[r2SCAN+rVV10] Ag2 Cu1 Ga2 (#107): atomic volume = 15.5 A^3/atom
[r2SCAN-L] Mo3Ir2Cu3 (R32) (remark: doubtful: it includes the strain energy of another functional's geometry): formation energy per atom = 0.12 eV atom⁻¹
[GGA-PBEsol] LaCrCl2F4 (I4/mmm): atomic volume = 22.4 A^3/atom
[DFT-LDA] VRuCoNi (Pmmm): atomic volume = 11.2 A^3/atom
[vdW-DF2] Al1 Ge1 Te3 (#162): directionally averaged hole effective mass (harmonic mean) = 0.346 m_e
[GGA-PBEsol] Co1 Ir2 Zn1 (#12), spin-parallel state: lattice parameter a = 8.555 Å, lattice constant b = 2.680 Å, c-axis lattice parameter = 4.635 Å, mass density = 16.17 g/cm³, mean nearest-neighbour distance = 2.569 Å
[GGA-PBEsol] ordered Sn₁.₅SiGe₀.₅N₄ (#8), pressure: 2.5 GPa (remark: without LO-TO splitting): highest phonon wavenumber at q = 0 (without LO–TO splitting) = 876 cm^-1
[r2SCAN meta-GGA] Ti2RuSi2 (P4/mbm), -2.4% uniaxial strain along [100], other dimensions held: density of states N(E) averaged over approximately E_F ± 0.2 eV = 0.515 states/eV per atom, E_strained − E_unstrained = 9.621 meV/atom, σ_uniaxial (tensile > 0) = -8.557 GPa
[GGA-PBEsol] Hf2 S3 (#12): compression modulus = 91 GPa
[HSE06 hybrid DFT] Ge2 Se5 (#12): calculated E_g = 1.55 eV
[LAK] Cr1 Fe2 Mo1 Ti4 (#123) (remark: doubtful: it includes the strain energy of another functional's geometry): formation energy per atom = 0.17 eV atom⁻¹
[r2SCAN meta-GGA] CrV2CN2 (I4/mmm) (remark: not the ground state; doubtful): net magnetic moment μ = 0.16 μB/atom
[MVS] B2 C1 Np1 (#166): net magnetic moment μ = 0.84 μB/atom
[LAK] 2H-tungsten ditelluride (#194), pressure: 3 GPa: calculated E_g = 0.87 eV [measured: WTe2 (Pmn21): band gap = 0.07 eV (nanostructure, 1 layer, micro-focus laser ARPES at 30-40 K)]
[GGA-PBEsol] Ge1 Nb1 Zn2 (#123): compression modulus = 136 GPa
[PET-MAD-S 1.6 (machine-learned potential)] Cd1 Pd1 Pt4 Sb1 (#123) (remark: without LO-TO splitting): highest phonon wavenumber at q = 0 (without LO–TO splitting) = 208 cm^-1
[PET-OMat-S (machine-learned potential)] Al3 As1 P1 Sb1 (#156) (remark: without LO-TO splitting): highest phonon wavenumber at q = 0 (without LO–TO splitting) = 409 cm^-1
[SG4] Ag2 Ba1 S3 Se1 Si1 (#1): directionally averaged hole effective mass (harmonic mean) = 0.374 m_e
[r2SCAN+D3(BJ)] Mo3 Nb1 Se7 Te1 (#156): formation energy per atom = -0.75 eV atom⁻¹
[PET-MAD-S 1.6 (machine-learned potential)] K2Au2ZrTe4 (P2), C222 order with 50% unlike pairs: total energy minus that of the C222 configuration in which 100% of pairs are unlike = 73.03 meV/atom
[HSE06 hybrid DFT] La1 Lu1 Si2 (#38): polycrystalline transverse sound velocity = 2.883 km s⁻¹, θ_D from elastic constants = 334.1 K
[r2SCAN meta-GGA] ordered Cs₀.₅K₀.₅GeH₃ (#6), same cell size and shape as RbKGe₂H₆: VRH shear modulus G = 7.62 GPa, VRH Young's modulus = 19.93 GPa, Poisson's ratio (Voigt–Reuss–Hill average) = 0.307, longitudinal sound velocity v_l (polycrystalline) = 3.021 km s⁻¹, polycrystalline transverse sound velocity = 1.594 km s⁻¹
[HSE06 hybrid DFT] beta-beryllium oxide, -1% uniaxial deformation along [100]: calculated direct band gap = 9.262 eV, directionally averaged hole effective mass (harmonic mean) = 1.132 m_e, E_strained − E_unstrained = 0.700 meV/atom, σ_uniaxial (tensile > 0) = -2.887 GPa [measured: unstrained BeO (P63mc): band gap = 10.6 eV]
[sX-LDA] Cd1 K2 Si1 Te4 (#121), I4̄2m ordering, 100% unlike pairs: calculated E_g = 1.50 eV
[HSE06 hybrid DFT] Cu1 Ni1 Pd1 Si3 Y3 (#174), (0001) biaxial strain, ε = -2.4%: atomic volume = 17.2 A^3/atom
[HSE06+D3] carbon disulfide (#136): electron effective mass = 1.53 m_e
[GGA-PBEsol] hcp copper (remark: without LO-TO splitting): highest phonon wavenumber at q = 0 (without LO–TO splitting) = 262 cm^-1
[PBEsol+DMFT] Re3Fe3Ga2 (Pmmm), on the lattice of Mn3Fe3Ga2: maximum long-time d-shell magnetic moment in the paramagnetic phase = 1.573 μ_B, maximum short-time (τ = 0) d-shell moment = 2.143 μ_B
[HSE06+D3] C6H12N2O8 (P-1), at 2 GPa: d_max from O to its first coordination shell = 1.259 Å, relative volume change = -10.37 %
[MACE-MPA-0 (machine-learned potential)] Co3 Pt2 Rh1 (#25): compression modulus = 234 GPa
[GGA-PBEsol] YbRuS3 (Pnma): compression modulus = 100 GPa
[r2SCAN+rVV10] Ag4 Au1 In1 (#65): formation energy per atom = -0.09 eV atom⁻¹